When Cu3PS4 (Pmn21) is measured, the volume is 17.52 Å³/atom (diffraction). At the r2SCAN meta-GGA level, orthorhombic copper(I) tetrathiophosphate (space group Pmn21) shows an average volume per atom of 17.1 Å³ per atom.
According to r²SCAN+rVV10, Na2PdH4 (space group I4/mmm) has a net spin moment of 0.00 μB per atom.
According to r²SCAN+rVV10, rhombohedral RbS2Sc (space group R-3m) has an enthalpy of formation of -2.02 eV/atom.
According to r²SCAN+rVV10, orthorhombic CuNaS4Sb2 (space group Pmn21) has an average volume per atom of 23.2 Å³ per atom.
At the r2SCAN meta-GGA level, BiSbS2I2 (space group Pmn21) shows a volumetric mass density of 5.56 g/cc, an energy above the lowest-energy combination of other phases of -1 meV atom⁻¹ and a cohesive energy of the solid of 2.64 eV/atom.
According to r2SCAN meta-GGA, Cu3AlSn (space group P-6m2) has a ρ(300 K) for 8 nm × 8 nm wire from r2SCAN of 22.1 micro-ohm cm.
According to r²SCAN+rVV10, monoclinic BrCdO2Sb (space group P21/m) has a volumetric mass density of 6.09 g/cc, an energy above the lowest-energy combination of other phases of -22 meV atom⁻¹ and a cohesive energy of the solid of 3.60 eV/atom.
At the PBEsol, Reuss's bound at 300 K level, SrOsSi3 (space group I4mm) shows a PBEsol-calculated K_Reuss at 300 K of 102.4 GPa.
At the vdW-DF-cx level, rhombohedral GeI2Tm2 (space group R-3m) shows a volumetric mass density of 7.22 g/cc and an energy above the lowest-energy combination of other phases of -45 meV atom⁻¹.
At the r2SCAN meta-GGA level, orthorhombic CdCsLaTe3 (space group Cmcm) shows a computed band gap of 2.15 eV.
According to r2SCAN meta-GGA, Hf2InC MAX phase (space group P63/mmc) has an average volume per atom of 17.6 Å³ per atom.
In experiments on BaHgS2 (Pmc21), the density is 5.92 g/cm³ (measured density). According to r²SCAN+rVV10, orthorhombic BaHgS2 (space group Pmc21) has a volumetric mass density of 5.91 g/cc, an energy above the lowest-energy combination of other phases of 19 meV atom⁻¹ and a cohesive energy of the solid of 3.66 eV/atom.